With HSE06 hybrid DFT, we obtain for monoclinic PbSnRh10 [C2/m, no. 12] a ΔEf of -0.14 eV per atom.
Calculations on hexagonal Pd6Ge2Si [P-62m, no. 189] with HSE06 hybrid DFT (remark: doubtful: it includes the strain energy of another functional's geometry) yield a ΔEf of -0.79 eV per atom.
With PET-OMAD-S (machine-learned potential), we obtain for orthorhombic ZrTi3 [Pmm2, no. 25] an atomic volume of 18.2 Å3/atom.
Calculations on rhombohedral ZnMgS2 [R3m, no. 160] ((0001) plane strained biaxially by -3%) with PBEsol+D3(BJ) yield an E_strain of 14.57 meV atom⁻¹ and an average in-plane stress (σxx + σyy)/2 (tensile > 0) of -3.986 GPa.
Calculations on cubic Be3MgSe4 [P-43m, no. 215] with HSE06 hybrid DFT yield a calculated VBM–CBM gap of 3.66 eV.
With SOGGA, we obtain for cubic Ru3HfN4 [Pm-3m, no. 221] a total magnetic moment per atom of 0.29 μ_B/atom.
With SevenNet-l3i5 (machine-learned potential), we obtain for monoclinic HfZn3Mg3O8 [C2/m, no. 12] a K0 of 133 GPa.
Calculations on TiMoN [P4/nmm] with BEEF-vdW yield an atomic volume of 12.0 Å3/atom.
With r2SCAN meta-GGA, we obtain for monoclinic Mg2Ge2As3P [C2, no. 5] a conduction-band effective mass of 0.13 mₑ.
With r2SCAN meta-GGA, we obtain for tetragonal Ga2SiTe [I-42d, no. 122] (remark: without LO-TO splitting) a highest optical phonon frequency at Γ of 407 cm^-1.
Calculations on Mg2Nb2S7 [C2/m] with HISS+SOC yield an atomic volume of 24.7 Å3/atom.
In experiments on unstrained Nb (Im-3m), the volume is 18.07 Å³/atom (diffraction). With GFN1-xTB (tight binding), we obtain for body-centered cubic Nb (-1.5% [001] uniaxial strain) an atomic volume of 19.0 Å3/atom.
Calculations on rhombohedral MoCa3O6 [R-3, no. 148] with r2SCAN+rVV10 yield a ΔEf of -2.98 eV per atom.
In experiments on GaP0.5As0.5 (alloy, F-43m), the smallest direct gap is 2.04 eV (polycrystal, 1e+17 carriers per cm³, 300 K, electroreflectance). Calculations on CuPt-ordered Ga2PAs (+1% biaxial (0001) strain at constant perpendicular cell length) with HSE06 hybrid DFT yield a calculated direct band gap of 1.747 eV.
With PBEsol+DMFT, we obtain for Ag3TlTiS4 [P-43m] a highest long-lived on-site d-electron moment in the paramagnetic (PM) phase of 0.000 Bohr magnetons and a max. instantaneous d moment of 1.496 Bohr magnetons.
With r2SCAN meta-GGA, we obtain for tetragonal CuNa2KO2 [I4/mmm, no. 139] an atomic volume of 16.2 Å3/atom.